SevenNet-0 (machine-learned potential) run on intermetallic HfMo2Cr (P2/m, no. 10) (remark: doubtful: it relaxed to a cell whose proportions differ from the given one's by over 8%) finished: min. optical phonon freq. at Γ (imag. as negative) = 78.26 cm-1
DFT (PBEsol) run on barium calcium tungsten oxide (BaCaW2O8) (I-4, no. 82), -1% biaxial strain in the (001) plane finished: strain-induced change in total energy = 1.342 meV per atom, mean in-plane normal stress in the tension-positive convention = -1.343 GPa
DFT (PBE) run on TiAl (P-6m2), -1.6% biaxial strain in the (11-20) plane finished: lattice strain perpendicular to the (11-20) planes = 2.494 %
MS2 run on intermetallic MnCoPtNi (Pmmm, no. 47) finished: magnetic moment per atom = 1.56 μB per atom
PET-OMAD-S (machine-learned potential) run on ordered Ta0.5Nb0.5C (Imm2, no. 44) finished: min. optical phonon freq. at Γ (imag. as negative) = 160.0 cm-1
HSE06@PBE run on tungsten molybdenum oxide (W2MoO9) (P-3m1, no. 164), +1.5% uniaxial strain along [0001] finished: computed Eg^dir = 2.143 eV
r2SCAN0 run on ordered Ge0.2Si0.8C (I-4m2, no. 119) finished: computed band gap = 3.20 eV
DFT (PBEsol) run on LaY2AlO6 (P3m1), on the lattice of LaY2ScO6 finished: mean nearest-neighbor separation = 2.197 Å, average of the 4 shortest interatomic distances from the Al site = 2.057 Å
DFT (PBEsol) run on W3Ta3PtAg (Pmmm), -0.75% biaxial strain in the (001) plane finished: computed band gap = 0.00 eV
DFT-LDA run on intermetallic TiReFeIr (P4mm, no. 99) finished: average electron speed at the Fermi level = 2.347 10⁵ m/s, largest local spin magnetic moment μ_spin = 0.961 μB
DFT (PBE) run on Ba2Cr2Ir4Ge3 (Cmcm) finished: unit-cell parameter a = 11.58 Å, unit-cell edge length b = 6.843 Å, lattice parameter c = 11.69 Å
DFT (PBE) run on GeHf5N8 (I-4) finished: conduction-band effective mass = 0.68 m₀
DFT (PBEsol) run on Mg2CdZn3O6 (Cm) finished: ΔEf = -1.81 eV per atom
DFT (PBEsol) run on TiTa2Co9 (P4/mmm), at 5 GPa finished: cell volume per atom = 11.1 A^3/atom
MACE-MPA-0 (machine-learned potential) run on intermetallic Pd4Ni3 (R-3m, no. 166), +2% biaxial strain in the (0001) plane finished: strain-induced change in total energy = 9.496 meV per atom, mean in-plane normal stress in the tension-positive convention = 5.220 GPa
PET-OMAD-S (machine-learned potential) run on SiC (Amm2, no. 38), +2% biaxial strain in the (001) plane (remark: without LO-TO splitting) finished: highest optical phonon frequency at Γ = 825 cm-1; vs lab value: unstrained SiC (3-layer polytype, F-43m): highest zone-centre phonon = 795 cm⁻¹ (Raman)